Computed values

[r²SCAN] tetragonal O₆Pb₂SnTi (I4mm), +1.6% isotropic strain within the (001) plane: cell parameter a = 5.767 Å, length of lattice vector c = 7.988 Å, density ρ = 8.462 g/cc, average nearest-neighbour interatomic distance = 2.096 Å, min. O–1NN distance = 1.880 Å, longest O–X distance (X = first-shell neighbor) = 2.084 Å
[PBE+U] GdNdFe12P7 (P-6): cell parameter a = 9.004 Å, length of lattice vector c = 3.670 Å
[r²SCAN] rhombohedral Co₃RuSi₈ (R3̄m), pressure: 6 GPa: cell parameter a = 3.718 Å, length of lattice vector c = 38.19 Å, density ρ = 5.476 g/cc, average nearest-neighbour interatomic distance = 2.269 Å, min. Si–1NN distance = 2.215 Å, longest Si–X distance (X = first-shell neighbor) = 2.663 Å
[PBE] TiMoSi4 (F222), +3% uniaxial strain along [001]: cell parameter a = 4.662 Å, lattice constant b = 8.190 Å, length of lattice vector c = 8.817 Å, density ρ = 5.054 g/cc, average nearest-neighbour interatomic distance = 2.556 Å, min. Ti–1NN distance = 2.599 Å
[LDA] tetragonal AgAl₆Cu (P4/mmm), -0.8% isotropic strain within the (001) plane: cell parameter a = 5.519 Å, length of lattice vector c = 3.969 Å, density ρ = 4.578 g/cc, average nearest-neighbour interatomic distance = 2.719 Å, min. Cu–1NN distance = 2.745 Å, longest Cu–X distance (X = first-shell neighbor) = 2.759 Å
[PBEsol] In2GaAlSb4 (Pm), +0.8% biaxial strain in the (100) plane: cell parameter a = 6.256 Å, lattice constant b = 4.512 Å, length of lattice vector c = 9.036 Å, density ρ = 5.295 g/cc, average nearest-neighbour interatomic distance = 2.700 Å, min. Sb–1NN distance = 2.653 Å
[PBEsol] Ta2WMoAl12 (Pmmm): cell parameter a = 3.815 Å, lattice constant b = 7.625 Å, length of lattice vector c = 8.377 Å, density ρ = 6.579 g/cc, average nearest-neighbour interatomic distance = 2.696 Å, min. W–1NN distance = 2.694 Å
[PBE] cubic AgAl₅S₈ (F4̄3m), pressure: 12 GPa: cell parameter a = 9.816 Å, density ρ = 3.506 g/cc, average nearest-neighbour interatomic distance = 2.286 Å, min. Al–1NN distance = 2.265 Å, longest Al–X distance (X = first-shell neighbor) = 2.434 Å, (V − V_0)/V_0 = -10.58 %; vs experiment: Ag0.5Al2.5S4 (alloy, spinel, Fd-3m) at ambient pressure: density 3.26 g/cm³ (X-ray density)
[PBEsol] monoclinic C₃Mo₂Nb₂Ta₂ (C2/m), +3% isotropic strain within the (001) plane: cell parameter a = 11.39 Å, lattice constant b = 3.174 Å, length of lattice vector c = 7.051 Å, density ρ = 10.37 g/cc, average nearest-neighbour interatomic distance = 2.135 Å, min. Mo–1NN distance = 2.124 Å
[PBE] MoMn3O8 (P2/m), -1% biaxial strain in the (001) plane: cell parameter a = 4.503 Å, lattice constant b = 2.841 Å, length of lattice vector c = 9.207 Å, density ρ = 5.481 g/cc, average nearest-neighbour interatomic distance = 1.901 Å, min. Mn–1NN distance = 1.864 Å
[PBE] orthorhombic Ba₂O₆ScTa (Amm2), -0.5% uniaxial deformation along [010]: cell parameter a = 8.407 Å, lattice constant b = 5.847 Å, length of lattice vector c = 5.890 Å, density ρ = 6.843 g/cc, average nearest-neighbour interatomic distance = 2.166 Å, min. O–1NN distance = 1.962 Å
[PBEsol] hexagonal Fe₃Ge₂Sn (P6̄m2), magnetic moments reversed on every other (0001) plane: cell parameter a = 4.963 Å, length of lattice vector c = 4.244 Å, density ρ = 7.913 g/cc, average nearest-neighbour interatomic distance = 2.476 Å
[PBE+U] trigonal Eu₃Ga₄Si₆ (P3̄m1): cell parameter a = 4.167 Å, length of lattice vector c = 19.16 Å
[PBE] orthorhombic Co₄HfSi₄Zr (Cmmm): cell parameter a = 5.283 Å, lattice constant b = 9.637 Å, length of lattice vector c = 5.282 Å, density ρ = 7.629 g/cc, average nearest-neighbour interatomic distance = 2.370 Å
[PBE] Ta4C5 (I4/m), +2% biaxial strain in the (001) plane: cell parameter a = 7.191 Å, length of lattice vector c = 4.351 Å, density ρ = 11.57 g/cc, average nearest-neighbour interatomic distance = 2.185 Å, min. C–1NN distance = 2.182 Å, longest C–X distance (X = first-shell neighbor) = 2.385 Å
[r²SCAN] tetragonal Al₂As₃Ga₂P (P4̄m2), +0.5% isotropic strain within the (001) plane: cell parameter a = 3.999 Å, length of lattice vector c = 11.17 Å, density ρ = 4.176 g/cc, average nearest-neighbour interatomic distance = 2.432 Å, min. Al–1NN distance = 2.401 Å, longest Al–X distance (X = first-shell neighbor) = 2.450 Å
[PBEsol] orthorhombic O₅SnW (Pmc2₁), +1% isotropic strain within the (100) plane: cell parameter a = 3.548 Å, lattice constant b = 5.238 Å, length of lattice vector c = 12.68 Å, density ρ = 5.394 g/cc, average nearest-neighbour interatomic distance = 1.861 Å, longest O–X distance (X = first-shell neighbor) = 2.031 Å
[PBE+D3(BJ)] hexagonal HfReS₂Se₂ (P6̄m2), +1.2% isotropic strain within the (0001) plane: cell parameter a = 3.467 Å, length of lattice vector c = 12.11 Å, density ρ = 7.727 g/cc, average nearest-neighbour interatomic distance = 2.542 Å, min. Se–1NN distance = 2.645 Å, longest Se–X distance (X = first-shell neighbor) = 2.645 Å
[r²SCAN] monoclinic BaClP (Cc), -2% isotropic strain within the (001) plane: cell parameter a = 9.260 Å, lattice constant b = 4.742 Å, length of lattice vector c = 9.379 Å, density ρ = 3.698 g/cc, average nearest-neighbour interatomic distance = 2.558 Å, min. Cl–1NN distance = 2.249 Å
[PBEsol] TiCoNiAl (P4mm): cell parameter a = 2.905 Å, length of lattice vector c = 5.816 Å, density ρ = 6.512 g/cc, average nearest-neighbour interatomic distance = 2.487 Å
[PBE] rock-salt AgCl (Fm-3m): cell parameter a = 5.610 Å, density ρ = 5.391 g/cc, average nearest-neighbour interatomic distance = 2.805 Å, min. Cl–1NN distance = 2.805 Å, longest Cl–X distance (X = first-shell neighbor) = 2.805 Å; vs experiment: a = 5.55 Å, density 5.56 g/cm³ (cerargyrite, given as specific gravity)
[PBE+D3(BJ)] hexagonal I₇Nb₃Se (P6₃mc), pressure: 2 GPa: cell parameter a = 7.461 Å, length of lattice vector c = 12.98 Å, density ρ = 6.612 g/cc, average nearest-neighbour interatomic distance = 2.718 Å, mean distance between the niobium site and the 8 closest atoms = 2.828 Å
[PBE] rhombohedral AlGa₂InO₆ (R3), -0.5% isotropic strain within the (0001) plane: cell parameter a = 5.107 Å, length of lattice vector c = 13.87 Å, density ρ = 5.999 g/cc, average nearest-neighbour interatomic distance = 1.950 Å, min. Al–1NN distance = 1.927 Å, longest Al–X distance (X = first-shell neighbor) = 1.959 Å
[PBE] tetragonal Al₂AsSb (P4̄m2), -2% isotropic strain within the (001) plane: cell parameter a = 4.147 Å, length of lattice vector c = 6.091 Å, density ρ = 3.973 g/cc, average nearest-neighbour interatomic distance = 2.541 Å, min. As–1NN distance = 2.507 Å, longest As–X distance (X = first-shell neighbor) = 2.507 Å